Formula  Space group  System  Functional  Remark  Result  lab value
titanium molybdenum nitride TiMoN₂  P6̄m2  under biaxial strain of -1% in the (101̄0) plane  optB88-vdW  -  theoretical E_gap 0.0 eV  -
ordered Sn₀.₅Ge₀.₅Se₀.₅Te₀.₅  R3m  under biaxial strain of -3% in the (0001) plane  PBEsol  -  lattice constant a 4.052 Å; lattice parameter c 21.57 Å; theoretical density 6.463 g/cm^3; average nearest-neighbor distance ⟨dNN⟩ 2.811 Å; d_min(Ge–first shell) 2.808 Å; distance from Ge to its farthest first-shell neighbor 2.957 Å  -
WMo3N4  P2/m  -  PBEsol  -  average DOS within approximately ±0.2 eV of the Fermi level 0.446 states/eV per atom; VRH shear modulus G 251.4 GPa; Hill-averaged Young's modulus 620.7 GPa; polycrystalline Poisson's ratio ν (Hill average) 0.234; aggregate compressional wave velocity VP 8.061 km/s; isotropic aggregate VS 4.747 km/s  -
Ag4SbAs  P4mm  -1.5% uniaxial strain along [100]  PBE  -  average DOS within approximately ±0.2 eV of the Fermi level 0.422 states/eV per atom; elastic strain energy 0.414 meV/atom; uniaxial stress σ (positive in tension) -0.446 GPa  -
Sr₂HfSiO₆  Fm3̄m  -  WC  -  electron band mass 0.69 mₑ  -
low quartz (silicon(IV) oxide)  -  under an applied pressure of 8 GPa  HSEsol  -  theoretical minimum direct band gap 8.328 eV  SiO2 (P42/mnm) at ambient pressure: optical gap 8.75 eV (single crystal, 290 K, optical absorption threshold)
FeCoPtNi  Pmmm  +2% uniaxial strain along [010]  LDA  -  mean atomic volume 12 Å³/atom  -
ordered Ge₀.₇₅Si₀.₂₅O₂  P2/m  -  PET-MAD-S 1.6+D3(BJ) (machine-learned potential)  -  mean atomic volume 9 Å³/atom  -
scandium lanthanum aluminum oxide Sc₂LaAlO₆  R3  -  PBE  -  lattice constant a 5.425 Å; lattice parameter c 14.45 Å; theoretical density 4.758 g/cm^3; average nearest-neighbor distance ⟨dNN⟩ 2.032 Å  -
AsNbO₄  P1̄  -  r2SCAN  without LO-TO splitting  highest-frequency Γ mode without LO–TO splitting 928 1/cm  -
rhombohedral elemental antimony  -  (0001) plane strained biaxially by +2.4%, remaining dimensions unchanged  PBE+D3  -  lowest optical phonon frequency at Γ (imaginary shown as negative) 93.49 1/cm  -
ordered Sc₀.₅In₀.₂₅Al₀.₂₅N  C2/m  +2.4% [100] uniaxial strain  PBEsol  without LO-TO splitting  highest-frequency Γ mode without LO–TO splitting 642 1/cm  -
sodium bismuth zirconium oxide NaBiZr₂O₆  Pmm2  -  PBEsol  -  mean atomic volume 14 Å³/atom  -
ordered Cd₀.₅Zn₀.₅S  P6₃mc  under biaxial strain of -2% in the (101̄0) plane  LDA  -  electron band mass 0.15 mₑ  -
zinc blende aluminium arsenide  F4̄3m  -  GLLB-SC  -  theoretical minimum direct band gap 3.315 eV  smallest direct gap 2.95 eV (cubic)
CsHgBr3  P63mc  -  PBEsol  -  theoretical density 5.513 g/cm^3; average nearest-neighbor distance ⟨dNN⟩ 3.015 Å; lattice constant a 7.635 Å; lattice parameter c 6.841 Å; minimum distance from Hg to any other atom 2.814 Å  -